Simulation summary

According to GGA-PBE, FeNiSn2 (space group P6/mmm, no. 191) (6 GPa) has a net magnetization of 0.40 μB/atom.
At the GGA-PBEsol level, indium (In) (space group R-3m, no. 166) shows an electronic DOS in a window of about ±0.4 eV centered on the Fermi energy of 0.428 states/eV per atom and a highest Γ-point phonon frequency of the simulation cell of 137.4 1/cm.
According to MACE-MPA-0 (machine-learned potential), CuPt-ordered AsGa2P (constrained to the Al2PAs lattice) has an elastic stiffness coefficient c44 of 36.67 GPa, a Poisson's ratio ν_H in the Hill approximation of 0.281, a polycrystalline longitudinal elastic wave velocity v_l of 5.350 km s⁻¹, an isotropic aggregate V_S of 2.955 km s⁻¹ and a Debye temperature (elastic) of 350.2 K.
According to SevenNet-l3i5 (machine-learned potential), As5K3O9 (space group P31m, no. 157) has a lowest zone-center optical phonon frequency (negative if imaginary) of 42.12 1/cm.
According to PET-MAD-S 1.6 (machine-learned potential), wurtzite InSb (space group P63mc) has a V/N of 35.0 Å³/atom. Experiment gives InSb (F-43m) a volume of 33.85 Å³/atom (diffraction).
According to r²SCAN, BGdRh3 (space group Pm-3m, no. 221) (uniaxial strain ε = -3.6% along [001]) has an electronic DOS in a window of about ±0.2 eV centered on the Fermi energy of 0.488 states/eV per atom, a spin polarisation in the vicinity of the Fermi level of 14.11 % and a maximum local spin moment of 6.830 μB.
At the GGA-PBEsol level, BaO6PbSn2 (space group P4/mmm, no. 123) shows a lowest zone-center optical phonon frequency (negative if imaginary) of -82.87 1/cm and a one-third of the trace of the high-frequency dielectric tensor of 5.425.
According to RPBE, zinc telluride (ZnTe) (space group P6_3mc, no. 186) (P63mc (form 2) before relaxation) (remark: doubtful: it includes the strain energy of another functional's geometry) has an E − E(P63mc, form 1) of 0.12 meV per atom.
According to GGA-PBE, hcp iridium (space group P6_3/mmc, no. 194) (remark: without LO-TO splitting) has a highest optical phonon frequency at Γ of 195 1/cm.
According to WC, CaCu5-type Co5La (space group P6/mmm, no. 191) has a net magnetization of 1.14 μB/atom. Experiment gives it a saturation moment per atom of 1.22 μB.
At the GGA-PBE level, Al2CoRh (space group P4/mmm, no. 123) (uniaxial strain ε = -0.75% along [100]) shows a calculated energy gap of 0.00 eV.
At the revPBE+D3 level, Al4PSb3 (space group Pmm2, no. 25) (biaxial ε_∥ = -1%, (001) plane) shows a calculated lowest direct band-gap energy E_dir of 0.726 eV.
According to vdW-DF-C09, 2H-GeSi (uniaxial strain ε = -3% along [11-20]) has a V/N of 21.4 Å³/atom.
According to HSE, AlN4Sc3 (space group Pm, no. 6) (biaxially strained by -3% in the (010) plane, cell otherwise fixed) (remark: doubtful: it includes the strain energy of another functional's geometry) has an E_strain of 14.30 meV per atom.
According to GGA-PBEsol, BiCCaN (space group R3m, no. 160) has a ρ of 4.954 g/cm3, a ⟨d_NN⟩ of 1.762 Å, a cell length a of 4.281 Å, a lattice parameter c of 17.43 Å and a first-shell ⟨d⟩ at the Bi site of 2.050 Å.
According to CHGNet 0.3.0+D3(BJ) (machine-learned potential), zinc tantalate (ZnTa2O6) (space group C2/m, no. 12) (5 GPa) has a V/N of 11.8 Å³/atom. Measurements on ZnTa2O6 (Pbcn) at ambient pressure find a volume of 11.32 Å³/atom (diffraction).
According to GGA-PBE, AlB4Zr (space group Pmmm, no. 47) has an E_form of -0.45 eV/atom.
According to LDA, AlAsBi3Ga2In (space group Cm, no. 8) (constrained to the Ga2AlInAsSb3 lattice) has a calculated energy gap of 0.00 eV.
At the GGA-PBE level, O6Si2Ti (space group C222, no. 21) (12 GPa) (remark: doubtful) shows a m_e* of 3.89 m₀.
According to SCAN, ZrGeO4 (space group I-4m2) has a hole eff. mass (directional harmonic avg.) of 4.787 m₀.
According to rev-vdW-DF2, CGe2Sn3 (space group P3m1, no. 156) (biaxial ε_∥ = -2.4%, (0001) plane) has an out-of-plane strain normal to (0001) of 0.644 %.
According to r2SCAN+rVV10, YAlO3 (space group P3m1) has a hole eff. mass (directional harmonic avg.) of 1.302 m₀.
According to PBE+SOC, Pt2GeSi (space group P21/m) has a calculated energy gap of 0.00 eV.
At the rSCAN level, AsIn3NP (space group Pm, no. 6) shows a calculated energy gap of 0.00 eV.
At the GGA-PBEsol level, a 2D form of Ga2In4SSe5 (isotropic in-plane strain of -0.75%) shows a ⟨d_NN⟩ of 2.503 Å, a distance between the outermost atomic planes of 5.362 Å, a smallest first-neighbour distance of indium of 2.524 Å and a longest center-to-vertex distance in the In coordination polyhedron of 2.759 Å.
At the PET-OMat-S (machine-learned potential) level, FeMnP (space group P4/nmm, no. 129) shows an elastic stiffness coefficient c44 of 83.46 GPa and a highest Γ-point phonon frequency of the simulation cell of 437.8 1/cm.
According to PET-MAD-S 1.6 (machine-learned potential), AsNb4P3 (space group C2, no. 5) has a V/N of 16.4 Å³/atom.
According to PBE+D3(BJ), Pt3SSe3Te2 (space group P3m1) has a V/N of 20.8 Å³/atom.
At the LDA level, dolomite-type B2BaO6Sn (constrained to the BaB2TiO6 lattice) shows a calculated lowest direct band-gap energy E_dir of 4.360 eV.
At the GGA-PBEsol level, IrPdSi2 (space group Pmc2_1, no. 26) (remark: doubtful: it includes the strain energy of another functional's geometry) shows an E_form of -0.70 eV/atom.
According to GGA-PBE, titanium orthosilicate (TiSiO4) (space group P2, no. 3) (biaxial ε_∥ = +2%, (010) plane) (remark: doubtful) has a m_e* of 6.15 m₀.
According to HSE, HfN2V (space group P4/mmm, no. 123) (FM) has a maximum local spin moment of 1.868 μB.